formula & case & functional & volume [Å³/atom] & lab value \\
\hline
cassiterite (stannic oxide) & uniaxial strain ε = +0.75% along [001] & CHGNet 0.3.0+D3(BJ) (machine-learned potential) & 12.4 & unstrained SnO2 (P42/mnm): volume 11.92 Å³/atom (diffraction) \\